Calculated properties

LaTi₂Ga₄ (space group I4/mmm) was studied in DFT (PBEsol) (remark: without LO-TO splitting), where its highest optical phonon frequency at Γ equals 263 1/cm.
AgBiOSe (space group P4/nmm) was studied in DFT (PBEsol) (remark: without LO-TO splitting), where its highest optical phonon frequency at Γ equals 397 1/cm.
Sn₃Si₂C₃ (space group Fmm2) was studied in DFT (r2SCAN) (remark: without LO-TO splitting), where its highest optical phonon frequency at Γ equals 948 1/cm.
MgGa₂SiN₄ (space group I4̄2m) was studied in PET-OMAD-S (machine-learned potential) (remark: without LO-TO splitting), where its highest optical phonon frequency at Γ equals 782 1/cm.
MgAgCl₃ (space group R3̄) was studied in DFT (PBEsol) (remark: without LO-TO splitting), where its highest optical phonon frequency at Γ equals 292 1/cm.
Within DFT (PBEsol), Y₂Ir₂In (space group Immm) (biaxially strained by +3% in the (100) plane) (remark: without LO-TO splitting) is found to have a highest optical phonon frequency at Γ of 191 1/cm.
ThOsH₆ (space group R3̄m) (under 6 GPa pressure) was studied in DFT (r2SCAN) (remark: without LO-TO splitting), where its highest optical phonon frequency at Γ equals 2152 1/cm.
TiVW2 (space group Cmmm) was studied in MACE-MPA-0 (machine-learned potential) (remark: without LO-TO splitting), where its highest optical phonon frequency at Γ equals 254 1/cm.
Nb₂MoO₈ (space group P1) (+2.4% biaxial (001) strain at constant perpendicular cell length) was studied in DFT (r2SCAN) (remark: without LO-TO splitting), where its highest optical phonon frequency at Γ equals 926 1/cm.
KAuSi₂ (space group P4/mmm) was studied in SevenNet-0 (machine-learned potential) (remark: without LO-TO splitting), where its highest optical phonon frequency at Γ equals 718 1/cm.
Within DFT (PBEsol), ferroelectric orthorhombic hafnia (biaxially strained by +1% in the (100) plane) (remark: without LO-TO splitting) is found to have a highest optical phonon frequency at Γ of 713 1/cm. As measured, unstrained HfO2 (P21/c) has a highest zone-centre phonon of 773 cm⁻¹ (Raman scattering).
Within DFT (PBEsol), Zr₅Ni₃ (space group P4/mmm) (remark: without LO-TO splitting) is found to have a highest optical phonon frequency at Γ of 204 1/cm.